DFT results

hexagonal PbF2 (lead(II) fluoride) (P6_3/mmc)
functional: PBE
cell volume per atom: 16 A^3/atom
experiment: PbF2 (Fm-3m): volume = 17.38 Å³/atom (diffraction)

orthorhombic Pb2YF7 (Immm)
functional: PBE
cell volume per atom: 15 A^3/atom

monoclinic LuPaRh2 (P2_1/c)
functional: PBEsol
cell volume per atom: 20 A^3/atom

tetragonal Na2CdGeO4 (I-42m)
functional: r2SCAN
cell volume per atom: 14 A^3/atom

Na2OH6F6 (P21/c)
functional: r2SCAN+rVV10
cell volume per atom: 10 A^3/atom

Ba2SrZr2O7 (Cmc21)
functional: r2SCAN
cell volume per atom: 16 A^3/atom

orthorhombic LuO(OH) (lutetium oxyhydroxide) (Pnma)
functional: HSE06
cell volume per atom: 10 A^3/atom

trigonal Rh2Ir3Si3 (P-3m1), no spin
functional: PBE
cell volume per atom: 14 A^3/atom

hexagonal Gd2CTe (P6_3/mmc)
functional: r2SCAN
cell volume per atom: 23 A^3/atom

rhombohedral NaY(CO3)2 (sodium yttrium carbonate) (R-3c)
functional: r2SCAN
cell volume per atom: 12 A^3/atom

monoclinic Cs2TiCl4F2 (C2/m)
functional: r2SCAN+rVV10
cell volume per atom: 27 A^3/atom

tetragonal ZrTiSi (I4/mmm)
functional: r2SCAN
cell volume per atom: 18 A^3/atom